Calculated properties

| crystal | space group | experiment | method | remark | calculated VBM–CBM gap [eV] |
|---|---|---|---|---|---|
| ScPS4 | P-1 | - | r²SCAN+rVV10 | - | 1.99 |
| HoH2Cl | R-3m | - | r²SCAN+rVV10 | 4f levels left out | 2.05 |
| ScAsTe | Pnma | - | HSE06 | - | 0.49 |
| tetragonal PdCs2I6 | I4/mmm, tetragonal | - | HSEsol | - | 1.37 |
| orthorhombic Ta3AgO8 | Ibam, orthorhombic | - | DD-RSH-CAM with spin-orbit coupling | - | 4.60 |
| orthorhombic PdI2O6 | Pbca, orthorhombic | - | HSE06 | - | 2.85 |
| Ag2ZnSiSe4 | I-4 | - | r²SCANh | - | 2.03 |
| tetragonal Pr2VO8As | I-4m2, tetragonal | - | HSE06 | 4f levels left out | 5.09 |
| cubic spinel In5AgS8 | F-43m, cubic | In5AgS8 (alloy, Fd-3m): band gap = 1.79 eV (300 K, optical absorption edge) | HSE06 | - | 1.00 |
| tetragonal InZn2AgS4 | I-4, tetragonal | Ag0.5In0.5ZnS2 (alloy): optical gap = 1.95 eV (solid solution of ZnS and AgInS2) | HSE06 | - | 2.14 |
| ZnMnSi2O6 | C2/c | - | r²SCANh | - | 3.46 |
| K2Te2O5 | P21/c | - | HSE06 | - | 4.64 |